## VH₄O₂Cl₂ in C2/m
PBEsol+SOC results
remark: not the ground state
maximum atom-resolved spin moment: 2.603 μB
maximum on-site orbital magnetic moment (absolute value): 0.035 μB

## 8H-SiC in P63mc
HSE06 hybrid DFT results
calculated max. energy gap near EF: 2.663 eV
calculated E_LUMO − E_HOMO: 2.663 eV
experiment: band gap 2.86 eV (8H, indirect, exciton gap)

## Sr₂OI₂ in Ibam, Te substituting for I (Te_I), substitution level 1/12
HSE06 hybrid DFT results
substitution energy: 2.08 eV

## Hf2TaS2Se4 in P3m1, neutral Se vacancy (site 4 of 4), 36-atom cell, from the pure elements
mBEEF results
remark: doubtful: it includes the strain energy of another functional's geometry
ΔEf: 1.23 eV

## LaIr₄Ge₆ in I-42m
r2SCAN meta-GGA results
ΔHf: -0.53 eV/atom

## MoIr₆Rh in P-6m2, neutral Ir-site vacancy (V_Ir) (site 2 of 2), 24-atom supercell, elemental reference states
r2SCAN meta-GGA results
ΔEf: 1.84 eV

## MnCoNi2 in P4/mmm, Ti substituting for Mn, 1 in 8
PBEsol+DMFT results
largest screened d-shell local moment in the paramagnetic phase: 3.367 μB
maximum instantaneous local moment of a d shell: 3.568 μB

## AgGaSTe in Cc, Zn substituting for Ga (Zn_Ga), substitution level 1/8
DFT (PBEsol) results
substitution energy: 0.51 eV

## Mg₅Pd in P4/mmm, neutral Mg-on-Pd antisite defect (Mg_Pd), 24-atom simulation cell, Pd-rich chemical potentials
rMS-RPBEl results
remark: doubtful: it includes the strain energy of another functional's geometry
ΔEf: 2.28 eV

## Ru₂CoCuAl₄ in P4mm, (110) surface plane, film thickness 8.4 Å
DFT (PBEsol) results
magnetic moment per atom: 0.00 Bohr magnetons per atom

## CaAu₂AgZn₂ in P-3m1, (11-20) surface plane, film thickness 8.9 Å
DFT (PBEsol) results
E_vac − EF: 4.03 eV

## ZrNi₂Al₅ in I4/mmm, (100) surface plane, film thickness 10.0 Å
r2SCAN meta-GGA results
E_vac − EF: 4.42 eV

## ZrTi3Se8 in R-3m
r²SCAN-L results
remark: doubtful: it includes the strain energy of another functional's geometry
ΔHf: -1.29 eV/atom

## Y₂BiSbO₈ in Cmmm, neutral O-site vacancy (V_O) (next to 1 Sb and 2 Y), 24-atom supercell, elemental reference states
BLYP results
remark: doubtful: it includes the strain energy of another functional's geometry
ΔEf: 2.20 eV

## TaZn₃ in P6₃/mmc, (0001) surface plane, film thickness 20.0 Å
vdW-DF3-opt1 results
remark: doubtful: it includes the strain energy of another functional's geometry
γ_surf: 2.06 J m⁻²

## Ba₃Al₂Bi₄ in C2/m
SevenNet-l3i5 (machine-learned potential) results
bulk modulus B: 30 GPa

## Sc₃PdCu₈ in P3m1, neutral Pd-on-Cu antisite defect (Pd_Cu) (site 1 of 4), 36-atom simulation cell
HSE06 hybrid DFT results
DOS within ~0.4 eV of EF: 0.462 states/eV per atom

## SrCo₂Ga₂ in I4/mmm, (100) surface plane, film thickness 4.1 Å
r²SCAN+SOC results
γ_surf: 1.02 J m⁻²

## Ni₂AgIn in P-6m2, Cu substituting for Ag (Cu_Ag) (site 2 of 3), substitution level 1/9
r2SCAN meta-GGA results
DOS within ~0.4 eV of EF: 0.905 states/eV per atom

## Ca₂Au₂PSb in P3m1, Bi substituting for Sb (Bi_Sb), substitution level 1/9
r2SCAN meta-GGA results
substitution energy: 0.77 eV

## LaBr₃, thin (0001)-oriented layer, thickness ≈ 11 Å, Cl substituted for the outermost Br
TASK results
E_vac − E_VBM: 6.52 eV

## ZrNb2MoN4 in P3m1, (11-20) surface, 7.5 Å film
optPBE-vdW results
DOS within ~0.2 eV of EF: 0.492 states/eV per atom

## CaRu₂CP in Cmcm, (100) surface plane, film thickness 3.8 Å
r2SCAN meta-GGA results
calculated bandgap energy: 0.00 eV

## kesterite Cu₂ZnSnSe₄ in I-4
M11 results
calculated max. energy gap near EF: 5.172 eV
calculated E_LUMO − E_HOMO: 5.172 eV
experiment: band gap 0.95 eV (tetragonal (kesterite or stannite), 300 K, spectroscopic ellipsometry)